Calculated properties

Formula & Symmetry & Case & Functional & Remark & Result & measured \\
\hline
WMoO6 & Pmma & - & PBE & - & formation energy -2.06 eV per atom & - \\
ordered WS$_{1.5}$Se$_{0.5}$ & P2$_1$/m, #11 & - & GW (G0W0@PBE) & - & calculated smallest direct gap 1.887 eV & - \\
NbWS$_2$Se$_2$ & P3m1, #156 & ε$_{biax}$ = +1% in the (0001) plane & GFN1-xTB (tight binding) & - & density of states within about 0.2 eV of the Fermi level 0.787 states/eV per atom; energy relative to the unstrained cell 1.994 meV/atom; mean in-plane stress, positive in tension 1.625 GPa & - \\
GaSb & - & sheet & r2SCAN & - & lowest optical phonon at the zone centre (negative if imaginary) -103.1 cm⁻¹ & - \\
Tl2ClI & R-3m & - & PBEsol & - & lowest optical phonon at the zone centre (negative if imaginary) 36.09 cm⁻¹ & - \\
Zr$_2$Rh$_4$AlAs & R$\bar{3}$m, #166 & - & r2SCAN & - & density 9.120 g/cm³; mean distance to the nearest neighbour 2.635 Å; lattice constant a 4.439 Å; lattice constant c 22.28 Å; mean distance from the As site to its 14 nearest neighbours 2.973 Å & - \\
ordered Ge$_{0.125}$Si$_{0.875}$ & Amm2, #38 & external pressure of 1.5 GPa & GFN1-xTB (tight binding) & - & volume 21.9 Å³ per atom & - \\
Ta$_2$SbAsO$_{10}$ & Pm, #6 & external pressure of 10 GPa & PBE & - & calculated band gap 0.00 eV & - \\
AgCd$_2$FeTe$_4$ & Cm, #8 & +3% biaxial strain parallel to (001), zero out-of-plane strain & SevenNet-l3i5 (machine-learned potential) & - & energy relative to the unstrained cell 11.84 meV/atom; mean in-plane stress, positive in tension 1.822 GPa & - \\
Na$_2$Si$_2$O$_5$ & Ccc2, #37 & ε$_{biax}$ = -0.5% in the (001) plane & PBE & - & electron effective mass 0.51 electron masses & - \\
Bi$_2$Sr$_2$MgCu$_2$O$_8$ & I4/mmm, #139 & - & PBE+D3(BJ) & - & lattice constant a 3.695 Å; lattice constant c 30.42 Å; density 6.979 g/cm³; mean distance to the nearest neighbour 2.143 Å; shortest distance from Cu to its first shell of neighbours 1.848 Å; longest distance from Cu to its first shell of neighbours 1.848 Å & - \\
NbCl2Br2 & Cm & at 3 GPa & vdW-DF2 & - & volume 25.9 Å³ per atom & - \\
layered LiCoO2 & R-3m & -1.5% biaxial strain in the (11-20) plane & PBE & - & calculated band gap 1.12 eV & - \\
Ga$_2$AlSb$_3$ & Imm2, #44 & - & PBE & without LO-TO splitting & highest zone-center phonon 303 cm⁻¹ & - \\
L10 PdAu & P4/mmm & - & EAM (force field) & - & energy relative to the P4/nmm order -20.69 meV/atom & - \\
Sc2GaN3 & Immm & - & PBE & - & static dielectric constant 111.0 & - \\
MoSiC$_2$ & P3m1, #156 & - & MACE-MPA-0 (machine-learned potential) & - & formation energy 0.09 eV per atom & - \\
CoZnOS & P3m1 & +2.4% biaxial strain in the (0001) plane & PBEsol & - & magnetic moment 0.75 μB per atom & - \\
Pb$_3$ZrHf$_2$O$_9$ & P4/mmm, #123 & - & PBEsol & doubtful & hole mass (harmonic mean over directions) 1.651 m_e & - \\
CSi7 & R3 & -1% uniaxial strain along [11-20] & MEAM (force field) & - & energy relative to the unstrained cell -18.73 meV/atom; uniaxial stress, positive in tension -1.178 GPa & - \\
Co3NiSi4 & R3 & -1.5% uniaxial strain along [1-100] & PBEsol & - & lattice constant c 7.681 Å; density 6.815 g/cm³; mean distance to the nearest neighbour 2.297 Å; shortest distance from Si to its first shell of neighbours 2.274 Å; longest distance from Si to its first shell of neighbours 2.759 Å; mean transverse strain 0.432 % & - \\
Ta6MnCoC8 & C2/m & -1% biaxial strain in the (100) plane & PBEsol & - & lattice constant a 12.08 Å; lattice constant b 4.355 Å; lattice constant c 6.286 Å; density 13.47 g/cm³; mean distance to the nearest neighbour 1.859 Å; shortest distance from Co to its first shell of neighbours 2.067 Å & - \\
27R-SiC & R3m & -0.5% biaxial strain in the (0001) plane & PBEsol & - & electron effective mass 0.39 electron masses & unstrained SiC (α, wurtzite, P63mc): electron mass = 0.6 m_e \\
cubic Laves phase LaIr$_2$ & - & - & PBE & - & formation energy -0.72 eV per atom & - \\
Pd$_6$Ge$_2$Si & P$\bar{6}$, #174 & ε$_{biax}$ = +0.5% in the (0001) plane & BLYP & - & density of states within about 0.2 eV of the Fermi level 0.219 states/eV per atom & - \\
NaAgCl$_2$ & P4/mmm, #123 & ε$_{biax}$ = +2.4% in the (110) plane & PBEsol & - & volume 21.4 Å³ per atom & - \\
ordered GaSe$_{0.5}$S$_{0.5}$ & P6$_3$mc, #186 & ε$_{biax}$ = -1.5% in the (0001) plane & PBE+D3(BJ) & - & hole mass (harmonic mean over directions) 0.350 m_e; energy relative to the unstrained cell 4.433 meV/atom; mean in-plane stress, positive in tension -1.936 GPa & - \\
Cs$_2$LiVS$_4$ & Fddd, #70 & +1.2% uniaxial deformation along [010] & LDA & - & electron effective mass 1.34 electron masses & - \\
Na5NiSN2 & P4/mmm & - & PBEsol & - & density 2.212 g/cm³; mean distance to the nearest neighbour 2.209 Å; lattice constant a 4.676 Å; lattice constant c 8.027 Å; mean distance from the N site to its first shell of neighbours 1.671 Å & - \\
Au & Fm-3m & - & PET-OMAD-S (machine-learned potential) & - & volume 16.9 Å³ per atom & volume = 16.96 Å³/atom (diffraction) \\
ordered InSb$_{0.75}$As$_{0.25}$ & P$\bar{4}$3m, #215 & - & RPBE & - & volume 36.2 Å³ per atom & - \\
HfNbSe$_4$ & - & 2D form, ΔL/L$_0$ = +1% along the in-plane direction orthogonal to a shortest lattice vector, other dimensions clamped & PBEsol+SOC & - & work function 5.02 eV & - \\